Formula; Symmetry; System; experimental value; Method; Calculated Eg [eV]
HfNi2Ru4Zn; Amm2; -0.75% biaxial strain in the (001) plane; -; r2SCAN; 0.00
magnesium metagermanate ilmenite; -; -; MgGeO3 (Pbca): optical gap = 5.68 eV (polycrystal, 295 K, diffuse reflectance); AM05; 4.02
Fe5GaPb2; I4/mmm; -; -; LDA; 0.00
Al3SbAs2; P-3m1; P3m1 order with 33% unlike pairs; -; r2SCAN; 0.00
GaAl5SbAs5; Pmm2; +4.5% shear strain between [100] and [010]; -; B1WC; 1.63
Pt3Ni4Cu; I4/mmm; at 5 GPa; -; r2SCAN; 0.00
In4CuO7; C2/m; on the lattice of Y4CuO7; -; HSE06; 0.00
PbCd3S3Se; R3m; at 6 GPa; -; LAK; 1.57
W3MoO12; I4mm; +1.2% uniaxial strain along [100]; -; r2SCAN; 0.67
Fe4Sb5O13; P-1; on the lattice of Fe4As5O13; -; r2SCAN; 0.00
Zr2Sn3S4Se6; P3m1; -; -; rev-vdW-DF2; 0.27
KGaBr6; P1; -; -; evGW0@r2SCAN; 5.42
Pb2Bi2Se5; P-3m1; -; -; HSE06; 0.00
MgCr3VSe8; R3m; -; -; HSE06; 0.00
La2STeH2; P-3m1; +3% uniaxial strain along [1-100], other dimensions held; -; GW (G₀W₀@r2SCAN); 2.93
La2Ni17; R-3m; on the lattice of La2Fe17; -; HSE06; 0.00
C2H12N12O4; C2/c; at 2 GPa; -; DD-r2SCANH; 4.80
Ga2Al8P4Sb5As; C2; +1% biaxial strain in the (001) plane; -; HSE06; 1.35
MgPt4PdSb; P4/mmm; -1.5% biaxial strain in the (001) plane; -; HSE06; 0.00
Au4Ge; I4/m; on the lattice of Au4Sn; -; HSE06; 0.00
Sr2LiAgIn4Si2; Amm2; -; -; HSE03; 0.00
RbLiH2Br2Cl2; C2; +2.4% uniaxial strain along [010], other dimensions held; -; PBEsol; 4.64
TiCu2Al; P6_3/mmc; -; -; HSEsol; 0.00
IrWO4; I4_1md; -; -; TPSS; 0.00